Within r2SCAN, Fe1 Ga2 in Pmmm is found to have a mean atomic volume of 15 Å^3/atom.
N3 Ta1 V1 Zr1 in P-6 was studied in SevenNet-0 (machine-learned potential), where its mean atomic volume equals 11 Å^3/atom.
B1 ScS ([001] axis strained uniaxially by -1.5%) was studied in PET-MAD-S 1.6 (machine-learned potential), where its mean atomic volume equals 18 Å^3/atom. Experiment gives unstrained ScS (Fm-3m) a volume of 17.23 Å³/atom (diffraction).
Al4 Br1 Cl1 I2 Te4 in P1 was studied in rVV10, where its mean atomic volume equals 35 Å^3/atom.
In1 Zn1 Zr2 in I4/mmm was studied in MACE-MPA-0 (machine-learned potential), where its mean atomic volume equals 20 Å^3/atom.
Within PBEsol, Ni1 P1 Zn1 in F-43m is found to have a mean atomic volume of 13 Å^3/atom.
La1 Sc4 in I4/mmm was studied in PET-OMat-S (machine-learned potential), where its mean atomic volume equals 27 Å^3/atom.
H1 Se2 Y1 in Pmn21 was studied in HSE06+D3, where its mean atomic volume equals 25 Å^3/atom.
Within HSE06, Bi1 O2 Y2 in I4/mmm ([100] axis strained uniaxially by +4.5%) is found to have a mean atomic volume of 20 Å^3/atom.
Within PBEsol, Au2 Cd1 Ge1 S2 Se2 in C2 is found to have a mean atomic volume of 24 Å^3/atom.
Within r2SCAN, Bi1 K1 S1 Se1 in R3m is found to have a mean atomic volume of 29 Å^3/atom.
Within HISS, Bi1 In1 Ti6 in P-6m2 is found to have a mean atomic volume of 18 Å^3/atom.
Within r2SCAN, Al3 Ni1 in Pmmm is found to have a mean atomic volume of 14 Å^3/atom.
Within PBEsol, rock-salt ZrC in Fm-3m (-1.5% biaxial strain in the (110) plane) is found to have a mean atomic volume of 12 Å^3/atom. As measured, unstrained ZrC (Fm-3m) has a volume of 12.98 Å³/atom (298 K, diffraction).
Within optB88-vdW, Ca1 Ga2 S2 Se2 in Cccm is found to have a mean atomic volume of 24 Å^3/atom.
C1 Si5 in I-4m2 was studied in GFN1-xTB (tight binding), where its mean atomic volume equals 18 Å^3/atom.
Within r2SCAN, Br4 Cu2 Zn1 in I-42m is found to have a mean atomic volume of 25 Å^3/atom.
rhombohedral ScCuO2 was studied in HSE06, where its mean atomic volume equals 13 Å^3/atom. In experiments on it, the volume is 12.75 Å³/atom (diffraction).
tetragonal rutile SnO2 (+1.2% isotropic strain within the (110) plane) was studied in PET-OMAD-S (machine-learned potential), where its mean atomic volume equals 12 Å^3/atom. As measured, unstrained SnO2 (P42/mnm) has a volume of 11.91 Å³/atom (diffraction).
Eu1 Ni3 in R-3m was studied in SevenNet-0 (machine-learned potential), where its mean atomic volume equals 17 Å^3/atom.
Al4AsS3 in I4/mmm (+2.4% uniaxial strain along [001]) was studied in CHGNet 0.3.0 (machine-learned potential), where its mean atomic volume equals 19 Å^3/atom.
Ge1 Mn2 in P63/mmc (-0.5% isotropic strain within the (0001) plane) was studied in HSE06 (remark: doubtful), where its mean atomic volume equals 16 Å^3/atom.
La1 Mn1 Si3 in Fmm2 was studied in r2SCAN+rVV10, where its mean atomic volume equals 17 Å^3/atom.
AlB2-type TiB2 in P6/mmm was studied in AM05, where its mean atomic volume equals 8 Å^3/atom. In the lab, it shows a volume of 8.59 Å³/atom (diffraction).
Within TM, B2 P1 Sb1 in P-4m2 is found to have a mean atomic volume of 14 Å^3/atom.
Hf3 S4 Te2 in C2/m (-2% isotropic strain within the (100) plane) was studied in HSE06+D3(BJ), where its mean atomic volume equals 24 Å^3/atom.
Al3P2As in P-4m2 (at 3 GPa) was studied in r2SCAN, where its mean atomic volume equals 21 Å^3/atom.
Si6 Ti2 V1 in C222 was studied in PBEsol, where its mean atomic volume equals 13 Å^3/atom.
Ti4PdInC2 in P-6m2 was studied in SCAN, where its mean atomic volume equals 14 Å^3/atom.
Within HSE06, Li4ZrS4 in I-42m is found to have a mean atomic volume of 22 Å^3/atom.
Within r2SCAN, Ga7 P5 Sb2 in R3m is found to have a mean atomic volume of 23 Å^3/atom.
Within r2SCAN+D3(BJ), ordered Ga1.5Al0.5O3 in R-3 is found to have a mean atomic volume of 10 Å^3/atom.